DFT results

Q: What does BEEF-vdW give for sillenite Bi12SiO20?
A: The energy of formation is -1.39 eV/atom.

Q: What does LDA give for ThCr2Si2-type BaPd2As2 (space group I4/mmm, tetragonal)?
A: The energy of formation is -0.80 eV/atom.

Q: What does r²SCAN, corrected for spin-orbit coupling give for orthorhombic CsGdZnTe3 (space group Cmcm, orthorhombic)?
A: The energy of formation is -1.30 eV/atom.

Task: estimate the LAK result for Rb(H2SeO3)(HSeO3) (space group P212121).
Answer: energy of formation -1.13 eV/atom

Q: What does r2SCAN give for spinel ZnMn2O4?
A: The energy of formation is -1.99 eV/atom.
Experiment gives it a formation enthalpy of -1337 kJ/mol (hetaerolite, 298.15 K).

Q: What does rev-vdW-DF2 give for titanite (CaTiSiO5) (space group C2/c, monoclinic)?
A: The energy of formation is -3.22 eV/atom.
When CaTiSiO5 (sphene) is measured, the formation enthalpy is -2603.3 kJ/mol, or -3.3727 eV/atom (298 K).

Q: What does PBE give for monoclinic ZrSe3 (space group P21/m, monoclinic)?
A: The energy of formation is -1.07 eV/atom.

Task: estimate the PET-OMATPES (a learned potential that was trained on r²SCAN), at its own relaxed structure and not DFT's result for CsCl-type YRh.
Answer: energy of formation -0.90 eV/atom
Measurements on it find a formation enthalpy of -152 kJ/mol (298 K, high temperature calorimetry).

Task: estimate the HSE06 result for danburite (CaSi2B2O8).
Answer: energy of formation -2.88 eV/atom

Task: estimate the HSE06 result for monoclinic ZrO2 (space group P21/c, monoclinic).
Answer: energy of formation -3.60 eV/atom
In experiments on ZrO2 (P21/c), the formation enthalpy is -263.1 kcal/mol (monoclinic, 298 K).

Q: What does optB86b-vdW give for Yb2CdS4 (space group Fd-3m)?
A: The energy of formation is -1.44 eV/atom.

Q: What does BEEF-vdW give for alpha-Cs3Sb2Cl9 (space group P321, trigonal)?
A: The energy of formation is -1.61 eV/atom.

Q: What does PBEsol give for monoclinic Pt5Se4 (space group P21/c, monoclinic)?
A: The energy of formation is -0.32 eV/atom.
Experimentally, Pt5Se4 (P21/c) has a formation enthalpy of -0.27831 eV/atom.

Task: estimate the revPBE result for δ-TaN (space group Fm-3m).
Answer: energy of formation -0.67 eV/atom
As measured, TaN (hexagonal) has a formation enthalpy of -252.5 kJ/mol.

Task: estimate the PBEsol result for cubic NaBa4Sb3O12 (space group Im-3m, cubic).
Answer: energy of formation -2.21 eV/atom

Task: estimate the MACE-MPA-0 (a learned potential that was trained on PBE), at its own relaxed structure and not DFT's result for C14 TaMn2.
Answer: energy of formation -0.23 eV/atom
In experiments on it, the formation enthalpy is -43.51 kJ/mol (C14 Laves, MgZn2-type, high-temperature direct synthesis calorimetry).

Q: What does revPBE+D3 give for tetragonal Y2Fe14B (space group P42/mnm, tetragonal)?
A: The energy of formation is -0.10 eV/atom.

Task: estimate the r²SCAN-L result for CrB-type ZrNi.
Answer: energy of formation -0.46 eV/atom
Experiment gives ZrNi (Cmcm) a formation enthalpy of -101 kJ/mol, or -0.523 eV per atom (give or take 0.016, by direct synthesis calorimetry).

Q: What does LDA give for rock-salt CsF (space group Fm-3m)?
A: The energy of formation is -2.85 eV/atom.
Experimentally, it has a formation enthalpy of -553.5 kJ/mol (cubic, 298 K).

Q: What does HSE06 give for alpha-Mg3Bi2 (space group P-3m1)?
A: The energy of formation is -0.32 eV/atom.
Measurements on it find a formation enthalpy of -126.8 kJ/mol.

Task: estimate the vdW-DF2 result for K2CrO4 (space group Pnma).
Answer: energy of formation -2.35 eV/atom
Experimentally, K2CrO4 (Pnma) has a formation enthalpy of -1404 kJ/mol (298 K).

Task: estimate the r²SCAN, corrected for spin-orbit coupling result for Sb2O3 (space group Fd-3m).
Answer: energy of formation -1.39 eV/atom
When it is measured, the formation enthalpy is -721 kJ/mol (β, cubic).

Task: estimate the HSEsol result for orthorhombic CsB3O5 (space group P212121, orthorhombic).
Answer: energy of formation -2.58 eV/atom

Q: What does OFR2 give for sulvanite Cu3VS4 (space group P-43m, cubic)?
A: The energy of formation is -0.66 eV/atom.